Simulation summary

Task: estimate the rev-vdW-DF2 result for MoWTe4 (C2/m, no. 12) (+2.4% strain applied along the [010] axis).
Answer: energy difference ΔE with respect to the unstrained lattice 5.011 meV atom⁻¹ and uniaxial normal stress (compression negative) 2.603 GPa

Q: What does SevenNet-l3i5+D3(BJ) (machine-learned potential) give for ScZnInO4 (R3m, no. 160) (-2.4% strain applied along the [11-20] axis)?
A: The energy difference ΔE with respect to the unstrained lattice is 3.162 meV atom⁻¹ and the uniaxial normal stress (compression negative) is -3.309 GPa.

Task: estimate the DFT-PBEsol result for TlBiS2 (R-3m).
Answer: calculated band gap Eg 0.17 eV
Experimentally, TlBiS2 (R-3m) has a band gap of 0.4 eV.

Q: What does DFT-PBEsol give for Pd?
A: The volume per atom is 14.5 Å^3/atom.
As measured, it has a volume of 14.71 Å³/atom (diffraction).

Q: What does PET-MAD-S 1.6 (machine-learned potential) give for NaLiV2O4 (P-3m1, no. 164) (lattice fixed to that of NaLiNb2O4)?
A: The C44 is 50.23 GPa, the Poisson's ratio from the Hill-averaged bulk and shear moduli is 0.134, the longitudinal sound speed in the polycrystalline material is 6.729 km/s, the S-wave velocity of the polycrystalline material is 4.374 km/s and the θD from the mean sound velocity is 657.4 K.

Task: estimate the SevenNet-0 (machine-learned potential) result for Sn3HfZr2O9 (Cmmm, no. 65).
Answer: volume per atom 14.8 Å^3/atom

Q: What does DFT-PBE give for ZrN (Fm-3m, no. 225) (at 9 GPa)?
A: The bulk modulus B0 is 289 GPa.
In experiments on ZrN (Fm-3m) at ambient pressure, the bulk modulus is 248 GPa.

Q: What does DFT-r2SCAN give for Sn2Si3 (C2/m, no. 12)?
A: The distance from tin to the closest atom in its first coordination shell is 2.575 Å and the maximum first-shell bond length around tin is 2.798 Å.

Q: What does PBE+D3(BJ) give for LiBaLaTeO6 (F-43m, no. 216)?
A: The calculated band gap Eg is 3.21 eV.

Task: estimate the DFT-PBEsol result for W2NbCrN4 (P3m1, no. 156) ((0001) biaxial strain, ε = +2%).
Answer: DOS near EF (about ±0.4 eV) 0.506 states/eV per atom, energy difference ΔE with respect to the unstrained lattice 17.38 meV atom⁻¹ and average of the two in-plane principal stresses (tension taken as positive) 13.82 GPa

Task: estimate the DFT-HSE06 result for Pb2TiHfO6 (P4mm).
Answer: calculated minimum direct band gap 3.222 eV

Task: estimate the DFT-PBE result for TiNbO4 (I-4m2, no. 119).
Answer: DOS near EF (about ±0.2 eV) 0.567 states/eV per atom, spin polarization near EF 58.57 % and maximum atom-resolved spin moment 0.412 Bohr magnetons